DFT results

crystal	space group	case	theory	remark	result	experimental value
Sn5C3	P-43m	Ga_{Sn} defect (4-fold site), site fraction 1/20	GGA-PBE	doubtful	D(E) averaged from about 0.4 eV below to about 0.4 eV above EF 0.304 states/eV per atom	-
zirconium titanate (ZrTiO4)	Pmn21	(100) surface plane, slab thickness = 3.9 Å	GGA-PBE	-	electron affinity (EA) 3.40 eV	-
α-cristobalite silica	P41212	Sb_{Si} defect, site fraction 1/8	LDA	-	total spin magnetic moment of the cell 1 μ_B; largest on-site spin moment 0.438 μ_B	-
L10 NiPt(110) surface	-	slab thickness = 5.8 Å	MEAM (force field)	-	surface formation energy 2.18 J/m^2	-
Nb3AsP2	Imm2	-	LAK	doubtful: it includes the strain energy of another functional's geometry	heat of formation -0.93 eV/atom	-
HfTi2GeO8	Pmmm	neutral Ti vacancy (site 2 of 2), 36-atom cell	GGA-PBE	doubtful: the moment doesn't fit the electron count, so bands are partly filled on this k-mesh	total spin magnetic moment of the cell 3.861 μ_B; largest on-site spin moment 0.320 μ_B	-
GeSiN2O	P21	(100) surface, 4.8 Å film	PBE0@PBE	-	theoretical direct gap Eg,dir 4.984 eV	-
Co2Pd	P-3m1	-1% biaxial epitaxial strain on (0001), i.e. {111} referred to the cubic parent cell	MS2	-	largest on-site spin moment 1.877 μ_B	-
Mg3ZnTe2Se2	Cmmm	-	r²SCAN	-	ΔE_mix vs. Cmmm Mg3ZnTe4 and Cmmm Mg3ZnSe4 36.21 meV/atom	-
lithium thioindate (LiInS2)	R3m	-	GGA-PBEsol	-	a 3.758 angstrom; length of lattice vector c 19.98 angstrom; D_calc 3.789 g/cm3; ⟨dNN⟩ 2.468 angstrom; smallest interatomic separation 2.395 angstrom	LiInS2 (Pna21): density = 3.44 g/cm³ (single crystal, annealed, rose-coloured)
beta-bismuth monoiodide	-	Sn_{Bi} defect (5-fold site), site fraction 1/12	HSE	-	theoretical largest gap near EF 0.462 eV; theoretical HOMO-LUMO energy gap ΔEHL 0.126 eV; total spin magnetic moment of the cell 1 μ_B; largest on-site spin moment 0.262 μ_B	undoped BiI (C2/m): band gap = 0.09 eV (ARPES)
TiW2	Cmmm	(010) surface, 20.2 Å film	rev-vdW-DF2	doubtful: it includes the strain energy of another functional's geometry	surface formation energy 2.98 J/m^2	-
In5P2As2Sb	I-4m2	-	PET-MAD-S 1.6 (machine-learned potential)	-	bulk modulus B0 56 GPa	-
Ni2Cu3Al5	Cm	(010) surface, 6.0 Å film	PW91	-	theoretical band gap 0.00 eV	-
Zr2Ti2NbN5(010) surface	Immm	slab thickness = 8.8 Å	GGA-PBEsol	-	⟨dNN⟩ 2.130 angstrom; geometric slab thickness excluding atomic radii 6.807 angstrom; smallest interatomic separation 2.050 angstrom	-
SnGe2S3(11-20) surface	P3m1	slab thickness = 7.7 Å	GGA-PBEsol	-	electron affinity (EA) 3.91 eV	-